We ran PBEsol on L11 CoPt in R-3m and found that its a is 2.668 Å and its lattice parameter c is 12.71 Å.

We ran PBE on orthorhombic In2 S1 Te1 in Pmn2_1 and found that its a is 4.243 Å, its lattice constant b is 5.234 Å, its lattice parameter c is 11.10 Å, its calculated density is 5.245 g/cm3, its mean distance to the closest neighbouring atom is 2.639 Å and its minimum interatomic distance is 2.542 Å.

When a zinc dopant on a copper site in cubic Ag3 Cl4 Cu1 in P-43m (1 in 4) is calculated with PBE, the a is 5.921 Å, the mean dopant-site bond length (CN = 4) is 2.336 Å and the atomic volume change ΔΩ/Ω0 is 1.681 %.

When a sheet of InSbTe2Se is calculated with PBEsol, the a is 4.165 Å, the lattice constant b is 7.197 Å, the mean distance to the closest neighbouring atom is 2.910 Å, the vertical height h between the lowest and highest atoms is 6.756 Å, the mean separation ⟨d⟩ between selenium and its 3 closest neighbors is 2.970 Å and the mean separation ⟨d⟩ between tellurium and its 3 closest neighbors is 2.899 Å.

When Zr4C3N in R-3m is calculated with PBE, the a is 3.316 Å and the lattice parameter c is 32.43 Å.

We ran PBEsol on HfZr3C4 in P4/mmm and found that its a is 3.292 Å and its lattice parameter c is 9.307 Å.

We ran PBEsol on monoclinic Mo1 Nb1 W2 in P2/m (under +1% of biaxial strain in the (001) plane (on the ordered crystal's own axes)) and found that its a is 2.772 Å, its lattice constant b is 4.544 Å and its lattice parameter c is 5.215 Å.

When triclinic silica (SiO2) in P-1 is calculated with PBEsol, the a is 4.928 Å, the lattice constant b is 7.372 Å and the lattice parameter c is 7.417 Å.

When rhombohedral Mg1 O2 Zn1 in R-3m is calculated with PBEsol, the a is 3.006 Å and the lattice parameter c is 14.61 Å.

When a gallium dopant on a carbon site in orthorhombic C1 Li1 in Immm (1 in 16) is calculated with PBEsol, the a is 3.628 Å, the lattice constant b is 4.898 Å, the lattice parameter c is 5.355 Å and the atomic volume change ΔΩ/Ω0 is 4.395 %.

We ran PBEsol on rhombohedral In1 O6 Sc1 Y2 in R3 and found that its a is 5.586 Å and its lattice parameter c is 14.54 Å.

When tetragonal Ag1 Cl6 Cs2 Y1 in I4/mmm is calculated with PBEsol, the a is 7.472 Å and the lattice parameter c is 10.57 Å.

When a gallium dopant on a hafnium site in trigonal Hf1 S1 Se1 in P3m1 (under +1% of biaxial strain in the (0001) plane, 25% Ga) is calculated with PBE+D3(BJ), the a is 3.692 Å, the lattice parameter c is 5.803 Å, the mean dopant-site bond length (CN = 6) is 2.584 Å and the atomic volume change ΔΩ/Ω0 is -1.663 %.

When a substitutional magnesium dopant in hexagonal close-packed lithium (1 in 48) is calculated with PBEsol, the a is 3.073 Å, the lattice parameter c is 4.988 Å, the mean dopant-site bond length (CN = 12) is 3.061 Å and the atomic volume change ΔΩ/Ω0 is -0.063 %.

We ran rVV10 on monoclinic C2 Co1 N2 S2 in C2/m and found that its a is 10.29 Å, its lattice constant b is 3.650 Å, its lattice parameter c is 5.943 Å, its calculated density is 2.716 g/cm3, its mean distance to the closest neighbouring atom is 1.410 Å and its angle β between the conventional lattice vectors a and c is 106.3 degrees. As measured, it has a = 10.612, b = 3.709, c = 6.14 Å (1.5 K, neutron powder diffraction, on the paper's own axes) and a density of 1.955 g/cm³.

We ran r2SCAN on monoclinic Ga1 In2 N5 Sc2 in Cm and found that its a is 10.50 Å, its lattice constant b is 3.200 Å and its lattice parameter c is 7.826 Å.